First-principles data

PET-OMat-S (machine-learned potential) gives a 2D sheet of PtSnSe$_{4}$ an average two-dimensional elastic modulus E$_{2D}$ of 61.24 N/m.
PBEsol predicts that tungsten diphosphide (WP$_{2}$) (Pa$\bar{3}$) has a near-Fermi-level density of states (DOS, window half-width ≈ 0.4 eV) of 1.292 states/eV per atom.
PET-MAD-S 1.6 (machine-learned potential) gives Ga$_{2}$PbTe$_{4}$ (I$\bar{4}$m2) (at 3 GPa) a V/N of 29.5 Å3/atom.
r2SCAN predicts that Cu2HgBr4 (I-42m) has a V/N of 27.6 Å3/atom.
BLYP predicts that rock-salt LiCl (Fm-3m) (-2% uniaxial strain along [111]) has a V/N of 17.6 Å3/atom. In the lab, unstrained LiCl (Fm-3m) shows a volume of 17.00 Å³/atom (diffraction).
PBEsol predicts that TaAlLi$_{4}$O$_{6}$ (Amm2) has a V/N of 10.5 Å3/atom.
PBE predicts that a 2D sheet of cadmium iodide (CdI$_{2}$) (+2% equibiaxial in-plane strain) has a computed minimum direct band gap of 2.665 eV.
HSE06 gives TaBiC$_{2}$ (R3m) a computed minimum direct band gap of 1.689 eV.
HSEsol predicts that a 2D sheet of ordered SnS$_{0.5}$Se$_{1.5}$ has a computed VBM–CBM gap of 1.41 eV.
PBEsol predicts that Ni$_{4}$PdCoFe$_{2}$ (Pmmm) (-1.5% uniaxial deformation along [010]) has a V/N of 11.2 Å3/atom.
PBE predicts that Ru$_{3}$Ta (Pm$\bar{3}$m) has a V/N of 14.8 Å3/atom.
revPBE gives CaNaO2 (P4/mmm) (remark: doubtful) a near-Fermi-level density of states (DOS, window half-width ≈ 0.4 eV) of 1.076 states/eV per atom.
HSE06@PBE predicts that Zn$_{3}$SeTe$_{2}$ (P3m1) (+2% biaxial (0001) strain at constant perpendicular cell length) has a computed minimum direct band gap of 1.400 eV.
HSE06@PBE predicts that Sn2Ge2SSe3 (Pm) (+5.4% shear strain between [010] and [001]) has a computed VBM–CBM gap of 1.07 eV.
optB88-vdW gives TaSi (Fm$\bar{3}$m) a bulk modulus of 159 GPa.
PBEsol gives MnAgSrAs$_{2}$ (I$\bar{4}$m2) a near-Fermi-level density of states (DOS, window half-width ≈ 0.2 eV) of 0.283 states/eV per atom, a DOS spin polarization near E$_{F}$ of 51.76 % and a largest on-site spin moment of 3.559 μB.
PBE predicts that V$_{2}$STe$_{2}$ (P3m1) ((0001) plane strained biaxially by -1.2%) has a V/N of 21.9 Å3/atom.
rev-vdW-DF2 gives ordered In$_{0.5}$Ga$_{0.5}$Se (P4/ncc) (remark: doubtful) a near-Fermi-level density of states (DOS, window half-width ≈ 0.4 eV) of 0.116 states/eV per atom.
PBE gives BiAgK$_{2}$ (Cmcm) (-1.5% uniaxial deformation along [100]) a unit-cell parameter a of 10.62 Å, a lattice parameter b of 8.500 Å, a lattice parameter c of 6.484 Å, a theoretical density of 4.481 g cm⁻³, an avg. NN distance r$_{NN}$ of 3.215 Å and a shortest bond length from Bi to its first coordination sphere of 2.822 Å.
RPBE gives lead zirconate (PbZrO$_{3}$) (P4mm) ((001) plane strained biaxially by -2.25%) a computed minimum direct band gap of 2.986 eV.
LDA+U predicts that ordered SrZr$_{0.5}$Ti$_{0.5}$O$_{3}$ (Amm2) (remark: doubtful) has an electron effective mass m* of 0.70 m₀.
MACE-MPA-0 (machine-learned potential) gives ordered MnSb$_{0.75}$As$_{0.25}$ (P$\bar{6}$m2) (remark: doubtful: it relaxed to a cell whose proportions differ from the given one's by over 8%) a V/N of 19.2 Å3/atom.
LAK predicts that α-RuP4 (P21/c) has a formation enthalpy of -0.46 eV/atom.
SevenNet-0 (machine-learned potential) gives ordered Ba$_{2}$Hg$_{0.5}$Cd$_{0.5}$Sn (R$\bar{3}$m) a wavenumber of the lowest-lying optical phonon at the Brillouin zone centre (negative if imaginary) of 25.90 cm-1.
PBE predicts that Co4Ga13P4 (F-43m) has a formation enthalpy of -0.06 eV/atom.
PBEsol gives MoW2O9 (Cmmm) (+1.5% uniaxial strain along [001]) an E$_{strained}$ − E$_{unstrained}$ of 5.698 meV/atom and an axial stress under uniaxial loading (tensile positive) of 7.921 GPa.
PBEsol gives Co$_{3}$Ni (Pm$\bar{3}$m) a theoretical density of 9.417 g cm⁻³, an avg. NN distance r$_{NN}$ of 2.449 Å, a unit-cell parameter a of 3.463 Å and a mean bond length between the Ni site and its 12 nearest neighbours of 2.449 Å.
PBE gives niobium pentoxide (Nb$_{2}$O$_{5}$) (Pbam) a theoretical density of 3.554 g cm⁻³, an avg. NN distance r$_{NN}$ of 1.855 Å, a unit-cell parameter a of 5.731 Å, a lattice parameter b of 12.09 Å, a lattice parameter c of 3.584 Å and a minimum distance from Nb to any other atom of 1.800 Å. In experiments on Nb2O5 (phase not stated), the density is 4.47 g/cm³ (given as specific gravity).
LDA predicts that iron(III) fluoride (FeF$_{3}$) (Pm$\bar{3}$m) ((001) plane strained biaxially by -0.8%) has a largest on-site spin moment of 4.046 μB, an E$_{strained}$ − E$_{unstrained}$ of 1.618 meV/atom and an average in-plane normal stress (+ tensile, − compressive) of -2.561 GPa. Experiment gives unstrained FeF3 (pyrochlore, Fd-3m) an ordered moment of 3.32 μB (for Fe, neutron diffraction).
PBE+D3 predicts that magnesium arsenide (Mg$_{3}$As$_{2}$) (Pn$\bar{3}$m) has a V/N of 23.1 Å3/atom. In the lab, it shows a volume of 22.70 Å³/atom (diffraction).
GLLB-SC gives Ti$_{2}$BiLiO$_{6}$ (R3) a computed VBM–CBM gap of 4.29 eV.
r2SCAN+D3(BJ) predicts that SiWO$_{5}$ (I4mm) (remark: doubtful) has an electron effective mass m* of 1.12 m₀.